Calculated properties

- CuInO₄Sn (space group Pmc2₁): DFT-PBEsol cell volume per atom 12 Å3/atom
- HfMo₂V (space group P2/m): DFT (r2SCAN) cell volume per atom 16 Å3/atom
- FeNi₆Pt (space group P4/mmm), ε_[110] = +1%, uniaxial: DFT-PBE cell volume per atom 12 Å3/atom
- Bi₂O₆PbSn (space group Pmm2): SevenNet-l3i5 (machine-learned potential) cell volume per atom 17 Å3/atom
- ZB AsGa, biaxial ε∥ = +3%, (001) plane: bond-order (force field) cell volume per atom 23 Å3/atom; vs experiment: unstrained AsGa (F-43m): volume = 22.59 Å³/atom (diffraction)
- S₄Se₄TaW₃ (space group P3m1), ε_[1-100] = -1%, uniaxial: PBE+D3(BJ) cell volume per atom 19 Å3/atom
- ordered Mg₀.₂₅Zn₀.₇₅O (space group P3m1), biaxial ε∥ = +0.5%, (0001) plane: DFT (LDA) cell volume per atom 12 Å3/atom
- ordered Mg₀.₆Zn₀.₄O (space group I4/mmm), P = 20 GPa: PET-OMat-S (machine-learned potential) cell volume per atom 9 Å3/atom
- face-centered cubic Pd, ε_[111] = -0.5%, uniaxial: DFT (r2SCAN) cell volume per atom 15 Å3/atom; vs experiment: unstrained Pd (Fm-3m): volume = 14.75 Å³/atom (diffraction)
- C₅Ta₄W (space group R-3m): DFT-PBEsol cell volume per atom 11 Å3/atom
- geikielite (MgO₃Ti) (space group R-3): rigid-ion Morse (force field) cell volume per atom 11 Å3/atom; vs experiment: volume = 10.26 Å³/atom (diffraction)
- ordered Hf₀.₅Zr₀.₅O₂ (space group Cmmm), ε_[001] = +1%, uniaxial: PET-OMAD-S+D3(BJ) (machine-learned potential) cell volume per atom 12 Å3/atom